First-principles data

DFT (PBE) predicts that Zr₅FeSb₃ (P6₃/mcm, No. 193) has a maximum local spin moment of 1.600 Bohr magnetons.
DFT (PBEsol) predicts that Ca₃Zr₃Sn₂C₂ (P4̄m2, No. 115) (+1% (100) biaxial strain) has a density of states within about 0.2 eV of the Fermi energy of 0.518 states/eV per atom, a strain energy Es of 2.555 meV per atom and a ⟨σ∥⟩ (tension positive) of 2.012 GPa.
DFT-LDA gives CsCl-type YRh (under uniaxial strain of -2.25% in the [001] direction, other dimensions fixed) a density of states within about 0.2 eV of the Fermi energy of 0.501 states/eV per atom, a strain energy Es of 4.128 meV per atom and a uniaxial normal stress (compression negative) of -3.743 GPa.
PET-OMat-S (machine-learned potential) gives RhRu₂Ni (P3m1, No. 156) a formation energy per atom of 0.05 eV/atom.
DFT (PBEsol) gives Na₃Cl₂Br (P6̄m2, No. 187) (-3% (0001) biaxial strain) a strain energy Es of 7.263 meV per atom and a ⟨σ∥⟩ (tension positive) of -1.725 GPa.
DFT (PBE) gives WMo₂VTe₈ (Pm, No. 6) (+0.5% (001) biaxial strain) a computed bandgap energy of 0.00 eV.
DFT-LDA predicts that a two-dimensional crystal of SnBiInSe₄ (remark: doubtful) has a CBM depth below vacuum of 5.25 eV.
DFT (PBEsol) predicts that NbSi5C6 (P3m1) (+0.8% biaxial strain in the (0001) plane) has a density of states within about 0.4 eV of the Fermi energy of 0.195 states/eV per atom, a strain energy Es of 1.925 meV per atom and a ⟨σ∥⟩ (tension positive) of 4.107 GPa.
DFT (PBE) predicts that HFeSe₂ (Pnnm, No. 58) (-2% (001) biaxial strain) has a lattice parameter along the a axis of 5.174 Å, a b of 5.788 Å, a length of lattice vector c of 3.716 Å, a ρ of 6.411 g/cm³, a nearest-neighbor distance averaged over all atoms of 1.877 Å and a shortest Fe nearest-neighbour distance of 2.397 Å.
DFT (PBEsol) predicts that tetragonal MoO₂ has a DOS spin polarization near EF of 31.42 % and a maximum local spin moment of 1.658 Bohr magnetons.
PET-OMat-S (machine-learned potential) gives MgHg2N2 (I4/mcm) (remark: without LO-TO splitting) a highest optical phonon frequency at Γ of 624 cm-1.
DFT-LDA gives Ni₃Cu₃Si₂ (Pmm2, No. 25) a formation energy per atom of -0.27 eV/atom.
PET-OMat-S (machine-learned potential) predicts that GaScAlN3 (I4mm) has a C44 of 179.4 GPa.
MACE-MPA-0 (machine-learned potential) predicts that Mg₃Y₂As₄ (P4̄3m, No. 215) has a cell volume per atom of 29.5 Å^3/atom.
PET-MAD-S 1.6 (machine-learned potential) predicts that Hf₄Zr₃C₃N₄ (I4mm, No. 107) (-1% strain applied along the [100] axis) has a strain energy Es of 1.340 meV per atom and a uniaxial normal stress (compression negative) of -3.450 GPa.
rSCAN gives Ga₂AlAs₃ (P3m1, No. 156) (-0.75% (0001) biaxial strain) a hole eff. mass (directional harmonic avg.) of 0.172 mₑ.
DFT (PBE) predicts that YTi₂Co₃Si₃ (Amm2, No. 38) has a cell volume per atom of 14.2 Å^3/atom.
DFT (PBEsol) gives PbSn (F222) (-1% biaxial strain in the (100) plane) a density of states within about 0.2 eV of the Fermi energy of 0.535 states/eV per atom, a strain energy Es of 1.796 meV per atom and a ⟨σ∥⟩ (tension positive) of -0.887 GPa.
r2SCAN meta-GGA gives NbW2Mo3C6 (P3m1) (+4.5% uniaxial strain along [11-20], other dimensions held) a nearest-neighbor distance averaged over all atoms of 2.205 Å, a shortest Mo nearest-neighbour distance of 2.178 Å and a longest Mo bond length in the first coordination shell of 2.264 Å.
PBE+D3(BJ) gives BiSbTe₃ (R3m, No. 160) a GH of 24.74 GPa, a Hill-averaged Young's modulus of 61.28 GPa, a C11 of 78.30 GPa, a C12 of 18.38 GPa, a C13 of 27.64 GPa and a C33 of 51.06 GPa.
SevenNet-0 (machine-learned potential) gives B-Nb₂O₅ a cell volume per atom of 12.7 Å^3/atom. In experiments on Nb2O5 (C2/c), the volume is 11.91 Å³/atom (diffraction).
DFT-LDA predicts that bcc Fe has a density of states within about 0.2 eV of the Fermi energy of 0.905 states/eV per atom, a mean Fermi speed of 4.214 10⁵ m/s, a DOS spin polarization near EF of 45.53 % and a maximum local spin moment of 2.192 Bohr magnetons. In experiments on Fe (Im-3m), the ordered moment is 2.2 μB (for Fe, neutron scattering).
r2SCAN meta-GGA gives La₇Pt₃ (P6₃mc, No. 186) a cell volume per atom of 30.7 Å^3/atom.
SevenNet-l3i5 (machine-learned potential) predicts that PbCrSi (C2, No. 5) has a lowest zone-center optical phonon frequency (negative if imaginary) of 34.47 cm-1.